r²SCANh gives Sr2CrTaO6 (I4/m) (remark: not the ground state) a magnetization M of 0.30 μB per atom.
M06-SX predicts that orthorhombic TiBrI2 (Ama2, no. 40) ([010] axis strained uniaxially by +2%) has a magnetization M of 0.25 μB per atom.
rVV10 predicts that monoclinic CuSnO2 (C2/m, no. 12) (under biaxial strain of -1.5% in the (010) plane) has a magnetization M of 0.00 μB per atom.
LDA gives Ca2IrBiO6 (P-1) (on the lattice of Sr2IrBiO6) a magnetization M of 0.00 μB per atom.
PBEsol gives tetragonal Fe7Pt (I4/mmm, no. 139) a magnetization M of 2.30 μB per atom.
LDA predicts that tetragonal LuMn2Sn2 (I4/mmm, no. 139) (remark: not the ground state) has a magnetization M of 0.89 μB per atom.
Experiment gives unstrained Ba3NiNb2O9 (P-3m1) a saturation moment per atom of 0.1467 μB (polycrystal, in a saturating field, 1.4 K, high-field DC magnetization). HSE06 gives Ba3NiNb2O9 (P-3m1) (-2.25% uniaxial strain along [11-20]) a magnetization M of 0.13 μB per atom.
PBEsol+SOC predicts that Mn2STe (Pmc21) has a magnetization M of 2.44 μB per atom.
PBEsol gives tetragonal Ni5LiP (P4/mmm, no. 123) ([110] axis strained uniaxially by +4.5%) a magnetization M of 0.04 μB per atom.
HSE06 predicts that rhombohedral PuO (R-3m, no. 166) (remark: doubtful: the cells may be in different spin or electronic states, so their differences needn't come from the stated change) has a magnetization M of 0.00 μB per atom.
TPSS predicts that hexagonal ZrTaCrC (P-6m2, no. 187) has a magnetization M of 0.26 μB per atom.
r²SCAN+rVV10 predicts that Sc2MnTiO6 (R3) has a magnetization M of 0.50 μB per atom.
N12 gives Li3NpO4 (Fmmm) a magnetization M of 0.25 μB per atom.
r2SCAN predicts that rhombohedral IrNi2AgO6 (R3, no. 146) (remark: doubtful) has a magnetization M of 0.22 μB per atom.
When unstrained Fe3Al (Fm-3m) is measured, the saturation moment per atom is 1.3 μB. HSE06 gives D03-ordered triiron aluminide (uniaxial [110] strain of +1.5%, laterally clamped) a magnetization M of 2.01 μB per atom.
HSE06+D3(BJ) gives rhombohedral VTe2 (vanadium(IV) telluride) (R3m, no. 160) (pressurized to 1 GPa) a magnetization M of 0.35 μB per atom.
r²SCAN+D3(BJ) predicts that C4H12Cl2CuN20 (P4nc) has a magnetization M of 0.03 μB per atom.
In experiments on FeSi (phase not stated), the saturation moment per atom is 0.1 μB (5 K, disordered alloy, per Fe atom, magnetisation measurements). PBEsol predicts that cubic FeSi (iron monosilicide) (F-43m, no. 216) has a magnetization M of 0.48 μB per atom.
PBEsol predicts that orthorhombic Ni5Ag3 (Cmmm, no. 65) (at the lattice parameters of Ni5Cu3) has a magnetization M of 0.20 μB per atom.
BLYP gives orthorhombic RuCo7 (Pmmm, no. 47) a magnetization M of 1.42 μB per atom.
PBEsol gives cubic MnZnGa4O8 (F-43m, no. 216) (under biaxial strain of -1% in the (111) plane) a magnetization M of 0.36 μB per atom.
PBEsol gives rhombohedral La2FeTe (R-3m, no. 166) a magnetization M of 0.22 μB per atom.
r2SCAN gives KLaRu2O6 (P4/mmm) a magnetization M of 0.40 μB per atom.
In experiments on PuSb (Fm-3m), the net moment is 0.335 μB/atom (by magnetisation measurements). PBEsol+SOC predicts that PuSb (Pm-3m) has a magnetization M of 2.51 μB per atom.
vdW-DF2 predicts that rhombohedral MnCoF6 (R-3, no. 148) (remark: not the ground state) has a magnetization M of 0.75 μB per atom.
B1WC predicts that monoclinic NiWO4 (nickel(II) tungstate) (P2/c, no. 13) has a magnetization M of 0.33 μB per atom.
r2SCAN predicts that orthorhombic Cr3Al2B2 (Cmmm, no. 65) (remark: not the ground state) has a magnetization M of 0.54 μB per atom.
r2SCAN gives cubic TaFe7 (Fm-3m, no. 225) (at the lattice parameters of TaPd7) a magnetization M of 2.34 μB per atom.
HSE06 gives B20 chromium monogermanide (noncollinear tetrahedral spin configuration) a magnetization M of 0.00 μB per atom.
PBEsol predicts that orthorhombic CoAgCu2 (Pmm2, no. 25) has a magnetization M of 0.41 μB per atom.
r2SCAN gives rhombohedral MoAgCl6 (R-3, no. 148) ([1-100] axis strained uniaxially by +2%) a magnetization M of 0.12 μB per atom.
LDA predicts that tetragonal V4Mo3Co (P4/mmm, no. 123) has a magnetization M of 0.00 μB per atom.